## HfCdO3 [R-3]
r²SCAN results
modulus of rigidity: 51 GPa
Young's modulus of elasticity: 138 GPa

## Bi2Mn13Al4Ge2O28 [C2/m]
r2SCAN+U results
modulus of rigidity: 52 GPa
Young's modulus of elasticity: 139 GPa

## Ti10Ge3As3 [P-62m]
r2SCAN+rVV10 results
modulus of rigidity: 65 GPa
Young's modulus of elasticity: 168 GPa

## CrNb3S6 [P6322]
r²SCAN results
modulus of rigidity: 72 GPa
Young's modulus of elasticity: 170 GPa

## PbGe3Se4 [Pm]
r²SCAN results
modulus of rigidity: 17 GPa
Young's modulus of elasticity: 40 GPa

## S [P3221]
r2SCAN+rVV10 results
modulus of rigidity: 11 GPa
Young's modulus of elasticity: 28 GPa
experiment: S (Fddd): Young's modulus 19.5 GPa; S (amorphous, glassy): shear modulus 2.1 GPa (273 K)

## CaCo2O4 [Pmmn]
r2SCAN+U results
modulus of rigidity: 79 GPa
Young's modulus of elasticity: 204 GPa

## NaNiIO6 [P312]
r2SCAN+U+rVV10 results
modulus of rigidity: 44 GPa
Young's modulus of elasticity: 111 GPa

## α′-InAg3 [Pm-3m]
r²SCAN results
modulus of rigidity: 22 GPa
Young's modulus of elasticity: 60 GPa
experiment: InAg3 (alloy, P63/mmc): Young's modulus 82.3 GPa (303 K, nanoindentation)

## La3CSb [P63/mmc]
r²SCAN results
modulus of rigidity: 25 GPa
Young's modulus of elasticity: 62 GPa

## W4Ta5 [I4/mmm]
r²SCAN results
modulus of rigidity: 65 GPa
Young's modulus of elasticity: 180 GPa

## Sc2BaS4 [Pnma]
r²SCAN results
modulus of rigidity: 41 GPa
Young's modulus of elasticity: 104 GPa

## Ba2O5S [P2_1/c]
r²SCAN results
modulus of rigidity: 20 GPa
Young's modulus of elasticity: 52 GPa

## WTi2O6 [P4_2/mnm]
r²SCAN results
modulus of rigidity: 105 GPa
Young's modulus of elasticity: 275 GPa

## ordered Hg0.5Zn0.5Te [I-42d]
r2SCAN+rVV10 results
modulus of rigidity: 19 GPa
Young's modulus of elasticity: 49 GPa

## SnZr3O8 [P1]
r²SCAN results
modulus of rigidity: 86 GPa
Young's modulus of elasticity: 226 GPa

## SnZnTi6 [P-6m2]
r²SCAN results
modulus of rigidity: 43 GPa
Young's modulus of elasticity: 115 GPa

## U7K2O22 [Pbam]
r²SCAN results
modulus of rigidity: 30 GPa
Young's modulus of elasticity: 80 GPa

## Cu7Pu2 [Cmcm]
r²SCAN results
modulus of rigidity: 37 GPa
Young's modulus of elasticity: 99 GPa

## CrTa8Zr7C16 [P-1]
r²SCAN results
modulus of rigidity: 205 GPa
Young's modulus of elasticity: 492 GPa

## Cu3Ga [Pmmn]
r²SCAN results
modulus of rigidity: 48 GPa
Young's modulus of elasticity: 130 GPa

## Pd6PbTe2 [I4mm]
r²SCAN results
modulus of rigidity: 29 GPa
Young's modulus of elasticity: 80 GPa

## RuSc5 [C2/m]
r²SCAN results
modulus of rigidity: 38 GPa
Young's modulus of elasticity: 97 GPa

## tetragonal chalcocite (Cu2S)
r²SCAN results
modulus of rigidity: 32 GPa
Young's modulus of elasticity: 87 GPa